First-principles data

formula	space group	system	method	remark	calculated largest gap near EF [eV]	calculated HOMO-LUMO gap [eV]	observed
LaNaOSe	No. 160	-	HSE06@PBE	-	2.996	2.996	-
CsI3	Pnma	-	SCAN	-	2.372	2.114	band gap = 1.79 eV (single crystal)
monoclinic hafnium oxide	-	substitutional silicon on the hafnium site (Si(Hf)), 1 in 8	HSE06@PBE	-	5.990	5.990	undoped HfO2 (monoclinic, P21/c): band gap = 5.8 eV
CdZnO2	Pmm2	under +1% of biaxial strain in the (100) plane (on the ordered crystal's own axes)	HSE06+D3(BJ)-ATM	-	1.339	1.339	-
SiC (silicon carbide)	No. 44	under -3% of biaxial strain in the (110) plane	PBEsol	-	0.796	0.796	unstrained SiC (4H, P63mc): band gap = 3.26 eV (indirect)
LiInSe₂ (lithium indium diselenide)	No. 33	neutral indium vacancy (V(In)), 32-atom cell	PBE	-	1.304	0.108	undoped LiInSe2 (orthorhombic, Pna21): band gap = 2.86 eV (direct)
HfZnO3	R32	-	HSE06@PBE	-	5.273	5.273	-
InAlO₃ (indium aluminum oxide)	No. 155	neutral interstitial oxygen (Oᵢ), 40-atom cell	PBE	-	2.202	2.202	-
Sn₄ZrHfS₈Se₄	No. 1	neutral interstitial tin (Snᵢ), 36-atom cell	PBE+D3(BJ)	-	0.278	0.000	-
YAlO₃ (yttrium orthoaluminate)	No. 155	-	HSE06@PBE	-	6.040	6.040	-
Al₂SiO₅	No. 63	-	PBEsol	-	5.590	5.590	Al2SiO5 (Pnma): band gap = 9.1 eV (single crystal, XPS valence edge plus core-level electron energy loss onset)
CaCd₂P₂ (calcium cadmium phosphide)	No. 164	substitutional carbon on the phosphorus site (C(P)), 1 in 12	PBEsol	-	0.787	0.000	undoped CaCd2P2 (P-3m1): band gap = 1.58 eV (powder, photoluminescence)
Ga₆PAs₅	No. 156	substitutional indium on the gallium site (In(Ga)) (site 1 of 6), 1 in 18	PBE0@PBE	-	2.046	2.046	-
Cd₃SSeTe	No. 156	neutral antisite tellurium on the sulfur sublattice (Te(S)), under -1.5% of biaxial strain in the (0001) plane (on the ordered crystal's own axes), 24-atom cell	HSE06	-	1.010	1.010	-
Mo₂Se₃Te	No. 156	substitutional tantalum on the molybdenum site (Ta(Mo)) (next to 6 Se), 1 in 8	LDA	-	0.369	0.000	Mo2Se3Te (alloy, P63/mmc): optical gap = 1.42 eV (1 layer, photoluminescence peak)
Zn5S2Se2Te	Imm2	Sb substituting for Se (site 2 of 2), 1 in 6	PBEsol	-	0.978	0.000	-
Al₆P₅As	No. 6	-	PBE0	-	2.789	2.789	-
B₂NP	No. 160	substitutional gallium on the boron site (Ga(B)) (next to 1 N), 1 in 26	PBE0	-	1.733	1.733	-
MoWS₂Se₂	No. 156	under -1.5% of biaxial strain in the (0001) plane	r2SCAN0	-	2.146	2.146	MoWS2Se2 (alloy, P63/mmc): optical gap = 1.74 eV (nanostructure, UV-Vis absorbance)
In₄Se₃S	No. 156	neutral sulfur vacancy (V(S)), 32-atom cell	LDA	-	0.341	0.341	-
SnP2O7	P-1	-	HSE03	-	5.484	5.484	-
GaAlO₃ (gallium aluminum oxide)	No. 1	-	PBEsol	-	3.187	3.187	GaAlO3 (alloy, R-3c): band gap = 6.45 eV (film, XPS energy-loss onset)
PtPdSe2S2	P-1	neutral Pd-on-Pt antisite (site 2 of 2), 24-atom cell	PBE0@PBE	-	1.591	1.591	-
W₄S₇Se	No. 156	-	HSE06@PBE	-	1.254	1.254	-
Cu₂O (cuprous oxide)	No. 67	substitutional nitrogen on the oxygen site (N(O)), under +2.4% of biaxial strain in the (110) plane, 25% N	PBEsol+D3(BJ)	-	0.557	0.000	undoped Cu2O (phase not stated): band gap = 2.17 eV (yellow series, forbidden transition)
ZrSiC₂	No. 156	substitutional phosphorus on the carbon site (P(C)) (site 6 of 6), 1 in 18	PBEsol	doubtful: the moment doesn't fit the electron count, so bands are partly filled on this k-mesh	0.421	0.000	-
Hf₂ZrTiO₈ (hafnium zirconium titanium oxide)	No. 6	neutral oxygen vacancy (V(O)) (next to 2 Hf and 1 Ti), 24-atom cell	PBEsol	-	2.671	0.474	-
ScCdAlO₄ (scandium cadmium aluminum oxide)	No. 160	neutral cadmium vacancy (V(Cd)), 28-atom cell	PBEsol	-	2.404	0.000	-
SnSi₅C₆	No. 156	-	HSE06@PBE	-	1.608	1.608	-
GaInSSe	No. 160	substitutional iodine on the selenium site (I(Se)), 1 in 7	LDA	-	0.499	0.000	-
LaScNb2O8	I-4	-	r2SCANh	-	4.749	4.749	-
Cd5ZnSe6	R3	-	B3LYP	-	1.997	1.997	-